Computed values

Task: estimate the PBE+D3(BJ) result for a nanosheet of Ga3Te2Se [Cm] (2-layer).
Answer: ⟨d_NN⟩ 2.522 Å, z_max − z_min of the atomic positions 12.82 Å and mean interlayer d-spacing 7.271 Å

Task: estimate the DFT (PBEsol) result for a WGe(001) slab [P2_13] (film thickness 10.0 Å).
Answer: density of states N(E) averaged over approximately E_F ± 0.2 eV 0.553 states/eV per atom

Q: What does r2SCAN+D3(BJ) give for WMoSSe3 [Pmn21] (remark: doubtful)?
A: The effective mass of electrons is 0.56 mₑ.

Task: estimate the PET-OMat-S (machine-learned potential) result for a neutral Al vacancy (site 7 of 7) in Ti2TaNi2Al11 [P4mm] (32-atom cell, from the pure elements).
Answer: defect formation energy 0.37 eV

Q: What does DFT (PBEsol) give for a FeSb(11-20) slab [P6_3/mmc] (film thickness 4.0 Å)?
A: The density of states N(E) averaged over approximately E_F ± 0.2 eV is 1.426 states/eV per atom, the spin polarization ratio near the Fermi energy is -61.50 % and the maximum atom-resolved spin moment is 2.204 μ_B.

Task: estimate the DFT (PBEsol) result for substitutional tantalum on the tungsten site (Ta_W) in a sheet of WCu2P2Cl2 (1 out of 4).
Answer: net μ_spin per cell 1 μ_B and maximum atom-resolved spin moment 0.134 μ_B

Q: What does PET-OMat-S (machine-learned potential) give for Ga3InN4 [Pm]?
A: The V/N is 12.8 Å³ per atom.

Task: estimate the revPBE result for a B2 FeCo(110) slab [Pm-3m] (film thickness 10.0 Å).
Answer: net magnetic moment μ 2.29 μB per atom

Task: estimate the r2SCAN meta-GGA result for the (010) surface of VWSi4 [Cmmm] (11.7 Å film) (remark: doubtful: it includes the strain energy of another functional's geometry).
Answer: surface energy σ 2.45 J/m²

Q: What does DFT (PBE) give for hexagonal GdH3O3?
A: The V/N is 9.2 Å³ per atom.
In the lab, GdH3O3 (P63/m) shows a volume of 9.00 Å³/atom (diffraction).

Task: estimate the DFT (PBE) result for an O3-TiNaO2(11-20) slab [R-3m] (film thickness 6.0 Å).
Answer: ⟨d_NN⟩ 2.042 Å, height difference between the highest and lowest nuclei in the film 5.045 Å and shortest interatomic distance 1.911 Å

Task: estimate the DFT (PBE) result for SnPbS2 [R-3m].
Answer: lattice parameter along the a axis 4.192 Å, c-axis lattice parameter 20.54 Å, crystallographic density D_x 6.216 g/cm3, ⟨d_NN⟩ 2.948 Å and shortest interatomic distance 2.932 Å
Experimentally, SnPbS2 (teallite, Pnma) has a density of 6.36 g/cm³.

Q: What does PET-MAD-S 1.6 (machine-learned potential) give for Pt4GeSi3 [Pm]?
A: The ΔH_f is -0.63 eV per atom.

Q: What does DFT-LDA give for a nanosheet of TiSSe [R3m] (3-layer) (remark: doubtful: the smearing may have much effect on the result)?
A: The E_vac − E_VBM is 6.32 eV.

Task: estimate the r2SCAN meta-GGA result for a neutral titanium-on-zirconium antisite (Ti_Zr) in Zr2TiHfO8 [I-42m] (48-atom simulation cell, with respect to the elemental phases).
Answer: defect formation energy 1.52 eV

Task: estimate the WC result for the (001) surface of ScInN2 [I41/amd] (6.8 Å film) (remark: doubtful: it includes the strain energy of another functional's geometry).
Answer: surface energy σ 1.09 J/m²

Task: estimate the r2SCAN+D3(BJ) result for a nanosheet of PAsO4 [Pnma] (2-layer).
Answer: conduction band minimum below the vacuum level 4.42 eV

Q: What does DFT (PBEsol) give for a neutral hafnium vacancy (V_Hf) in a sheet of HfTe3 (32-atom host supercell)?
A: The work function φ is 4.93 eV.

Q: What does DFT (PBE) give for CoMnB4 [Pmm2]?
A: The density of states N(E) averaged over approximately E_F ± 0.2 eV is 0.270 states/eV per atom.

Task: estimate the WC result for a B1 PbTe(001) slab (film thickness 12.9 Å) (remark: doubtful: the k-points may have missed a band edge, or a crossing of bands).
Answer: E_vac − E_VBM 4.75 eV
Measurements on PbTe (Fm-3m) find an ionisation energy of 5 eV (photoemission threshold).

Task: estimate the DFT (PBEsol) result for a neutral nickel vacancy (V_Ni) (site 2 of 2) in SnNi3 [Pmmn] (32-atom host supercell).
Answer: average outward displacement of the defect's nearest neighbors -0.007 Å and maximum atomic displacement in the host lattice 0.067 Å

Task: estimate the optB88-vdW result for Si substituting for Al (site 1 of 2) in Ga2AlAs3 [P1] (1 in 4).
Answer: calculated maximum bandgap in the neighbourhood of the Fermi energy 0.462 eV and calculated electronic gap between occupied and empty levels 0.000 eV

Task: estimate the DFT (PBE) result for an alpha-CaF2(111) slab (film thickness 18.8 Å).
Answer: calculated smallest valence-to-conduction band gap at the same k-point 6.991 eV
In the lab, bulk CaF2 (Fm-3m) shows a smallest direct gap of 12.1 eV (far-UV reflectance).

Task: estimate the DFT (PBE) result for Hf3TiO8 [Fmm2].
Answer: lattice parameter along the a axis 7.119 Å, b 7.120 Å and c-axis lattice parameter 10.46 Å